Simulation summary

Calculations on the (100) surface of InGa4As5 (I-4) (9.1 Å film) with LDA yield a calculated E_gap of 0.86 eV. As measured, Ga0.8In0.2As (alloy, F-43m) has a band gap of 1.13 eV (film, 300 K, direct; epitaxial single crystal on (100) GaAs, n = 1e17-1e18 cm-3, electroreflectance).
Calculations on a sheet of Sn6TeSSe10 with HSE06@PBE yield a calculated E_gap of 1.24 eV.
Calculations on the (100) surface of BaSeS3 (P21/m, #11) (16.3 Å thick layer) with PBE+D3 yield a calculated E_gap of 1.09 eV.
Calculations on a two-dimensional structure of 2H-niobium disulphide (1 layer thick) with rSCAN yield a calculated E_gap of 0.00 eV. In experiments on bulk NbS2 (P63/mmc), the band gap is 0 eV (a metal, no gap).
Calculations on SiTe2 (silicon ditelluride) (I-42d, #122) with r²SCANh yield a calculated E_gap of 1.81 eV.
With GLLB-SC, we obtain for a two-dimensional structure of PbO (lead monoxide) (Pmn21, #31) (1 layer thick) a calculated E_gap of 4.33 eV. In the lab, bulk PbO (phase not stated) shows a band gap of 2.8 eV.
Calculations on the (010) surface of ordered Hf0.5Zr0.5O2 (Pmmn, #59) (5.4 Å thick layer) with HSE03 yield a calculated E_gap of 3.78 eV.
With r²SCAN, we obtain for Al2BN3 (Amm2) a calculated E_gap of 2.99 eV.
Calculations on a (001) film of Ta2WSi6 (about 13 Å thick ({0001} on the underlying hexagonal axes), with V for the outermost Ta) with revPBE yield a calculated E_gap of 0.00 eV.
With GGA-PBEsol, we obtain for GeSe2 (Pa-3) a calculated E_gap of 0.00 eV. Experiment gives GeSe2 (amorphous) an optical gap of 2.24 eV (298 K, approximate).
With HSEsol, we obtain for a (100)-cut slab of ordered Hf0.5Ti0.5O2 (thickness ≈ 12 Å, indices referred to the ordered cell) a calculated E_gap of 5.20 eV.
Calculations on low quartz (silicon dioxide) with PW91 yield a calculated E_gap of 5.75 eV. Measurements on it find a band gap of 8.9 eV (hexagonal, direct).
Calculations on Y2Sc2AlGaN6 (C2, #5) with HSE yield a calculated E_gap of 1.84 eV.
Calculations on In2Y3Al3N8 (Pm, #6) with GGA-PBE yield a calculated E_gap of 0.94 eV.
With r²SCAN, we obtain for a (110) film of AlSb (about 9 Å thick) a calculated E_gap of 1.03 eV.
With GGA-PBE, we obtain for the (001) surface of PdSe2 (Pa-3) (12.4 Å film) a calculated E_gap of 0.00 eV. In the lab, bulk PdSe2 (Pbca) shows a band gap of 0.4 eV (thermal gap).